* zinc cadmium tungsten selenide ZnCdW2Se8 (space group P2, #3): AM05 (remark: doubtful: it includes the strain energy of another functional's geometry) enthalpy of formation -0.14 eV per atom
* C2Ge3Sn (space group P3m1, #156), neutral germanium interstitial (Ge_i), 24-atom supercell, referenced to the pure elements: WC (remark: doubtful: it includes the strain energy of another functional's geometry) formation energy 3.21 eV
* strontium gold germanide SrAu2Ge2 (space group P4/nmm, #129), (110) surface, film thickness 8.9 Å: r2SCAN+SOC density of electronic states g(E) within roughly 0.2 eV on either side of the Fermi level 0.428 states/eV per atom
* magnesium cadmium mercury sulfide MgCd4Hg3S8 (space group P3m1, #156), mercury-site zinc (ZnHg) (site 3 of 3), 1/9 substitution: AM05 (remark: doubtful: it includes the strain energy of another functional's geometry) substitution energy -0.77 eV
* CdPb3S2Te2 (space group Pm, #6), cadmium-site silver (AgCd), 1/4 substitution: DFT (r2SCAN) (remark: doubtful) substitution energy 1.21 eV
* (110) intermetallic HfZrBi surface (space group I4mm, #107), film thickness 10.6 Å: r2SCAN+SOC γ_surf 1.25 J m⁻²
* Cd4Hg2SSe5 (space group R3, #146), mercury-site aluminum (AlHg) (site 1 of 2), 1/4 substitution: hybrid DFT (HSE06) computed widest band gap in the vicinity of the Fermi level 0.724 eV, computed energy gap between occupied and unoccupied states 0.000 eV
* Ge8S3Se5 (space group P1, #1), neutral sulfur antisite on the selenium site (SSe) (site 3 of 4), 32-atom supercell, referenced to the pure elements: PET-OMat-S (machine-learned potential) (remark: doubtful: it includes the strain energy of another functional's geometry) formation energy -0.12 eV
* Ni2Fe2Pd3 (space group Cm): hybrid DFT (HSE06) magnetic moment 1.31 Bohr magnetons per atom
* intermetallic Ba3Mg2 (space group P4/mmm, #123): PET-OMAD-S (machine-learned potential) enthalpy of formation -0.03 eV per atom
* neptunium sulfide NpS2 (space group P4/nmm, #129): PBEsol+SOC magnetic moment 1.03 Bohr magnetons per atom
* S4Se4TaW3 (space group Cm, #8): r2SCAN+D3(BJ) enthalpy of formation -0.87 eV per atom
* AgCd2AlO4 (space group I-42m), (100) surface, 5.1 Å film: DFT (r2SCAN) computed direct gap Eg,dir 1.162 eV
* cesium copper bromide CsCuBr3 (space group C222_1, #20): DFT (r2SCAN) lattice constant a 7.701 Å, lattice constant b 12.82 Å, cell parameter along the c axis 12.73 Å [experimental value: a = 7.666, b = 12.776, c = 12.653 Å (diffraction, on the paper's own axes)]
* tin germanide SnGe13 (space group Imm2, #44), neutral vacancy on the germanium sublattice (VGe) (site 3 of 7), supercell size: 28 atoms, chemical potential limit: Sn-rich: DFT-PBEsol (remark: doubtful: a label or description may not fit the structure that was computed) formation energy 1.66 eV
* α-O5V2 (space group Pmmn, #59): PBEsol+DMFT maximum long-time d-shell magnetic moment in the paramagnetic phase 0.044 μB, maximum short-time (τ = 0) d-shell moment 1.462 μB
* Hf3Fe2In (space group P4/mmm): DFT (r2SCAN) average volume per atom 17.5 Å^3/atom
* intermetallic Sc8PdCu2 (space group C2/m, #12): hybrid DFT (HSE06) (remark: doubtful: it includes the strain energy of another functional's geometry) enthalpy of formation -0.31 eV per atom
* silver tin indium selenide AgSnInSe3 (space group Cmcm, #63), tin-site germanium (GeSn), 1/6 substitution: r2SCAN+D3(BJ) computed widest band gap in the vicinity of the Fermi level 0.817 eV, computed energy gap between occupied and unoccupied states 0.817 eV
* aluminum vanadium oxide Al2VO5 (space group Cmcm, #63), (001) surface, film thickness 4.8 Å: DFT (r2SCAN) magnetic moment 0.12 Bohr magnetons per atom
* M-O4TaY (space group C2/c, #15), tantalum-site tellurium (TeTa), 1/4 substitution: hybrid DFT (HSE06) substitution energy 8.37 eV
* ruthenium bismuth arsenide RuBiAs (space group P2_1/c, #14), (010) surface, film thickness 9.7 Å: DFT (LDA) workfunction 4.65 eV
* (110) CdClO2Sb surface (space group P2_1/m, #11), film thickness 13.2 Å: SG4 (remark: doubtful: it includes the strain energy of another functional's geometry) γ_surf 0.37 J m⁻²
* (10-10) Ge2Mn6P surface (space group P-62m, #189), film thickness 5.5 Å: HSEsol magnetic moment 2.57 Bohr magnetons per atom
* magnesium hafnium zirconium nitride MgHf2Zr2N5 (space group Cm, #8): DFT (r2SCAN) density of electronic states g(E) within roughly 0.4 eV on either side of the Fermi level 0.206 states/eV per atom, mixing enthalpy with respect to I4/m MgHf4N5 and I4/m MgZr4N5 -1.693 meV per atom
* scandium bismuth telluride ScBiTe3 (space group R3m, #160): rVV10 hole conductivity effective mass (directional harmonic mean) 0.395 mₑ, modulus of rigidity (Hill average) 19.53 GPa, Hill Young's modulus EH 49.17 GPa, elastic tensor component C11 66.80 GPa, elastic tensor component C12 20.43 GPa
* hafnium zirconium niobium nitride HfZr3NbN5 (space group R3m, #160), neutral vacancy on the nitrogen sublattice (VN) (site 4 of 5), 30-atom host supercell: DFT (r2SCAN) average outward displacement of the defect's nearest neighbors 0.044 Å, largest displacement of a host atom 0.135 Å
* AsGeRu2Sr (space group I4mm, #107): DFT (r2SCAN) density of electronic states g(E) within roughly 0.2 eV on either side of the Fermi level 0.479 states/eV per atom
* potassium zinc phosphide KZn4P3 (space group R-3m, #166), (11-20) surface, film thickness 4.0 Å: hybrid DFT (HSE06) computed direct gap Eg,dir 2.377 eV
* intermetallic MgScTi4Co6 (space group I4/mmm, #139): OFR2 computed band gap 0.00 eV
* HfTa4Nb5 (space group P4/mmm): PET-OMat-S (machine-learned potential) elastic tensor component C44 12.83 GPa, ν_VRH 0.441, longitudinal sound speed in the polycrystalline material 3.880 km s⁻¹, S-wave velocity of the polycrystalline material 1.258 km s⁻¹, Debye temperature derived from elastic moduli 160.8 K
* intermetallic ScAuSn (space group P-62m, #189): DFT (r2SCAN) average volume per atom 21.1 Å^3/atom [experimental value: ScAuSn (F-43m): volume 22.04 Å³/atom (diffraction)]